[r2SCAN] cubic TiGa3 (Pm-3m): volume = 15.4 Å³/atom [observed: TiGa3 (I4/mmm): volume = 15.75 Å³/atom (diffraction)]
[r2SCAN] tetragonal Be2GeSiN4 (I-42m): electronic permittivity by r2SCAN = 4.58
[HSE06] Cs3LiF4 (R-3c): theoretical band gap = 7.26 eV
[r2SCAN's bands fitted to HSE06's (with spin-orbit coupling)] monoclinic CuAgAsP3 (P21/c), temperature: 600, bands: hse06, carriers: electrons, doping: 19: band gap of the bands used, in HSE06 with spin-orbit coupling = 0.85 eV
[HSE06] orthorhombic Li3TlF6 (Pna21): theoretical band gap = 5.30 eV
[r2SCAN] orthorhombic Ni2ZnGa (Pmm2): density = 7.57 g/cm³, energy above competing phases = 94 meV/atom, cohesive energy = 3.63 eV/atom, states at Fermi level = 0.44 per eV per atom
[r2SCAN+rVV10] cubic K2Ge2O3 (I213): shear modulus = 22 GPa, Young's modulus = 55 GPa
[r2SCAN+rVV10] tetragonal MgAl38SiSb40 (P-42m): energy above competing phases = 24 meV/atom, states at Fermi level = 0.11 per eV per atom
[HSE06 with spin-orbit coupling] tetragonal Sn2Ge (P42/ncm): band gap by HSE06 with spin-orbit coupling = 0.81 eV, inversion energy by HSE06 (negative if inverted) = 0.87 eV, topological band gap by HSE06 = 0.00 eV
[r2SCAN, quasi-harmonic to first order] B-tantalum pentoxide: mean linear thermal expansion at 300 K by r2SCAN = 3.2 10⁻⁶/K, mean linear thermal expansion from 300 to 1000 K by r2SCAN = 4.3 10⁻⁶/K, mean Grüneisen parameter at 300 K by r2SCAN = 0.49, thermal pressure coefficient at 300 K by r2SCAN = 1.25 MPa/K [observed: Ta2O5 (β): linear thermal expansion coefficient = 2.4 10⁻⁶/K (300 K)]
[r2SCAN+rVV10] triclinic Hg4As3P5 (P1): lattice thermal conductivity along a at 300 K by the Boltzmann equation in r2SCAN = 1.41 W/(m K), lattice thermal conductivity along b at 300 K by the Boltzmann equation in r2SCAN = 1.43 W/(m K), lattice thermal conductivity along c at 300 K by the Boltzmann equation in r2SCAN = 2.03 W/(m K), free path beyond which half of the heat is carried at 300 K by the Boltzmann equation in r2SCAN = 37.2 nm, mean lattice thermal conductivity with one isotope of each element at 300 K by the Boltzmann equation in r2SCAN = 1.63 W/(m K), share of the heat-carrying phonons' scattering that is by four-phonon collisions at 300 K by the Boltzmann equation in r2SCAN = 12.2 %
[r2SCAN] (110)-oriented cubic Fe5Co24 surface (I-43m): surface energy = 2.42 J/m2
[r2SCAN] Na2CuAl3Se6 (C2/c): magnetic moment = 0.00 μB/atom
[HSE06] cubic Ti2OBr6 (Pa-3): magnetic moment = 0.00 μB/atom
[r2SCAN] rhombohedral SrCu2Be (R-3m): formation energy = -0.02 eV/atom
[r2SCAN] cubic TaMn (Pm-3m): formation energy = -0.13 eV/atom
[r2SCAN] LiSiAsO5 (P321): formation energy = -2.08 eV/atom
[r2SCAN+rVV10] monoclinic Y2O2(O2) (C2/m): density = 5.26 g/cm³, energy above competing phases = -16 meV/atom, cohesive energy = 6.64 eV/atom
[HSE06 with spin-orbit coupling where it matters, at 300 K] Zn4As8O7 (P3), carriers: electrons: density-of-states mass of the electrons in HSE06 = 1.28 mₑ
[r2SCAN+DMFT at 600 K with a fixed double counting] trigonal TaFe2Ru9Ga6 (P-31m), double counting: fixed, bands: r2scan, kelvin: 600: resistivity's change with a tenth of the assumed scattering rate = 27 %, paramagnet's electronic thermal conductivity at 600 K by DMFT = 11.0 W/(m K)
[AMSET in r2SCAN with spin-orbit coupling] trigonal Hf3Te2Se4 (P31m), temperature: 300, carriers: electrons, doping: 19: mobility of electrons at 300 K by AMSET = 57 cm²/(V s), Seebeck coefficient with 10¹⁹ electrons per cm³ at 300 K by AMSET = -304 μV/K, peak power factor with electrons at 300 K by AMSET = 47.8 μW/(cm K²)
[r2SCAN] (111)-oriented half-Heusler TaFeSb surface, no spin (remark: may be polar): surface energy = 2.17 J/m2
[r2SCAN+U] monoclinic Tl2TiO3 (C2/c): formation energy = -2.04 eV/atom
[HSE06] NiZrS2 (P3m1): theoretical band gap = 0.51 eV